DFT results

K3GaF6 [I4/m]
functional: GGA-PBEsol
energy of formation: -2.82 eV per atom

C$_{10}$H$_{7}$N$_{3}$ [#2], (010) plane strained biaxially by +2.4%
functional: PET-MAD-S 1.6+D3(BJ) (machine-learned potential)
volume: 10.5 Å³ per atom
measured: unstrained C10H7N3 (P-1): volume 10.56 Å³/atom (293 K, diffraction)

HfNiSi$_{2}$ [#31]
functional: BEEF-vdW
calculated band gap: 0.00 eV

TaP [Cmcm]
functional: SCAN
density of states within about 0.2 eV of the Fermi level: 0.383 states/eV per atom
mean Fermi velocity: 5.658 10⁵ m/s

Ga5Al3AsSb7 [Pmm2]
functional: DFT-LDA
mean electron mass: 0.12 electron masses

L10 CoNi, input structure in space group P4/mmm
functional: LAK
density of states within about 0.2 eV of the Fermi level: 0.606 states/eV per atom
mean Fermi velocity: 4.921 10⁵ m/s
spin polarisation near the Fermi level: -60.88 %
largest spin moment on one atom: 1.985 μB
measured: CoNi (Fm-3m): ordered moment 1.8 μB (for Co, neutron diffraction)

TaTiW$_{4}$ [#12], -1.6% uniaxial deformation along [010]
functional: EAM (force field)
energy relative to the unstrained cell: 3.663 meV/atom
uniaxial stress, positive in tension: -4.462 GPa

In$_{2}$AlAs$_{3}$ [#139]
functional: HSE
volume: 21.3 Å³ per atom

Y2AuCd [Fm-3m]
functional: BLYP
lowest optical phonon at the zone centre (negative if imaginary): 37.92 cm⁻¹

Hf$_{2}$Mo$_{3}$N$_{4}$ [#164]
functional: PET-OMat-S (machine-learned potential)
volume: 11.7 Å³ per atom

V$_{7}$Ge [#200]
functional: GGA-PBEsol
energy of formation: -0.21 eV per atom

In3GaAs3P [P4/mmm], +2.4% biaxial strain in the (001) plane, other dimensions held
functional: HSE
density of states within about 0.2 eV of the Fermi level: 0.453 states/eV per atom

TiCu$_{2}$Al [#194], (0001) plane strained biaxially by +1.5%
functional: r²SCAN
calculated band gap: 0.00 eV

Nb$_{2}$Ga [#139]
functional: MS0
volume: 16.9 Å³ per atom

Ta$_{2}$MoO$_{8}$ [#35], (100) plane strained biaxially by +2.4%
functional: MS2
volume: 14.3 Å³ per atom

CoAuCu$_{2}$In$_{8}$ [#139]
functional: HSE
density of states within about 0.4 eV of the Fermi level: 0.369 states/eV per atom

Mn2RuAuSb2 [P-4m2], +2% uniaxial strain along [110]
functional: rMS-RPBEl
volume: 20.1 Å³ per atom

Zr5FeZn4 [P4/mmm]
functional: SevenNet-l3i5 (machine-learned potential)
remark: doubtful: it relaxed to a cell whose proportions differ from the given one's by over 8%
energy of formation: -0.29 eV per atom

Sc$_{2}$In$_{2}$P$_{3}$F$_{3}$ [#5], +3% strain along the [010] axis, no transverse cell relaxation
functional: HSE
calculated band gap: 1.28 eV

Sr$_{2}$Au$_{6}$Sn [#225]
functional: r²SCAN
density of states within about 0.2 eV of the Fermi level: 0.348 states/eV per atom

Cs$_{2}$TiCl$_{4}$IBr [#107]
functional: r²SCAN
hole mass (harmonic mean over directions): 1.053 m_e

disodium oxide (Na$_{2}$O) [#186]
functional: r²SCAN
calculated band gap: 2.33 eV

AuFe4Tb [F-43m, No. 216]
functional: PET-OMat-S (machine-learned potential)
remark: without LO-TO splitting
top optical phonon: 258 cm⁻¹

Sc$_{2}$FeVO$_{6}$ [#146], (0001) plane strained biaxially by -2.4%
functional: GGA-PBEsol
remark: doubtful
density of states within about 0.2 eV of the Fermi level: 0.365 states/eV per atom
spin polarisation near the Fermi level: -100 %
largest spin moment on one atom: 3.399 μB
energy relative to the unstrained cell: 13.93 meV/atom
mean in-plane stress, positive in tension: -8.992 GPa

Mo$_{2}$VReTe$_{8}$ [#44], (010) plane strained biaxially by +2%
functional: r2SCAN+rVV10
remark: doubtful: the gap is so narrow that the bands may be inverted
mean electron mass: 1.56 electron masses

MnFePd$_{3}$Ni$_{3}$ [#12]
functional: SevenNet-0 (machine-learned potential)
bulk modulus: 122 GPa

ZrGa$_{3}$ [#139]
functional: GGA-PBEsol
elastic constant C13: 52.15 GPa
elastic constant C33: 202.8 GPa
elastic constant C44: 82.79 GPa
Poisson's ratio (Hill average): 0.204
longitudinal speed of sound in a polycrystal: 5.453 km/s
transverse speed of sound in a polycrystal: 3.325 km/s

krypton (Kr) [#194]
functional: vdW-DF3-opt2
volume: 44.1 Å³ per atom

Ni$_{3}$Fe [#139]
functional: r²SCAN
density: 8.883 g/cm³
mean distance to the nearest neighbour: 2.483 Å
lattice constant a: 3.515 Å
lattice constant c: 7.019 Å
mean distance from the Fe site to its 12 nearest neighbours: 2.484 Å

L12 FePd$_{3}$
functional: PBEsol+DMFT
largest lasting moment of a d shell in the paramagnet: 3.015 μB
largest instantaneous moment of a d shell: 3.119 μB

NbZr$_{3}$Se$_{6}$Te$_{2}$ [#156]
functional: PET-OMAD-S (machine-learned potential)
remark: doubtful: it includes the strain energy of another functional's geometry
energy of formation: -1.00 eV per atom

Zr$_{2}$GePTe$_{2}$ [#115]
functional: rSCAN
density of states within about 0.2 eV of the Fermi level: 0.235 states/eV per atom